Compound & Symmetry & System & Method & Remark & Result & lab value \\
\hline
Al$_2$O$_3$(10$\bar{1}$0) surface & No. 194 & 10.5 Å slab & DFT (LDA) & - & electron affinity χ 3.8 eV & Al2O3 (amorphous): electron affinity 3 eV \\
2H-TaSe$_2$ & No. 194 & substitutional Ca impurity at the Ta site, 1/8 substitution & DFT (LDA) & - & DOS within ~0.4 eV of E$_F$ 0.620 states/eV per atom & - \\
Sc$_2$Co$_3$Ga(10$\bar{1}$0) surface & No. 194 & 4.3 Å slab & r2SCAN+rVV10 & - & total magnetic moment per atom 0.7 Bohr magnetons per atom & - \\
MgLa$_4$N & No. 2 & substitutional C impurity at the N site, 1/6 substitution & DFT (LDA) & - & DOS within ~0.4 eV of E$_F$ 1.020 states/eV per atom & - \\
Pt2CuAl3 & P-4m2 & Pb substituting for Al (next to 4 Pt), 1 in 12 & r2SCAN+rVV10 & - & DOS within ~0.4 eV of E$_F$ 0.377 states/eV per atom & - \\
ZrCuGa & No. 44 & neutral vacant Zr site (site 2 of 2), supercell of 24 atoms & DFT-r2SCAN & - & average outward relaxation of the first-neighbor shell around the defect -0.004 Å; largest displacement of a host atom 0.089 Å & - \\
Ti3TaSn2 & P-3m1 & neutral Ta vacancy, 54-atom cell, from the pure elements & SevenNet-0 (machine-learned potential) & - & formation energy E$_f$ 0.7 eV & - \\
MoSSe & No. 51 & neutral antisite S on the Se sublattice, supercell of 24 atoms & GFN1-xTB (tight binding) & doubtful: it relaxed to a cell whose proportions differ from the given one's by over 8% & calculated widest DOS gap near the Fermi level E$_F$ 0.996 eV; calculated E$_{LUMO}$ − E$_{HOMO}$ 0.996 eV & MoSSe (P3m1): optical gap 1.68 eV (film, 1 layer, photoluminescence) \\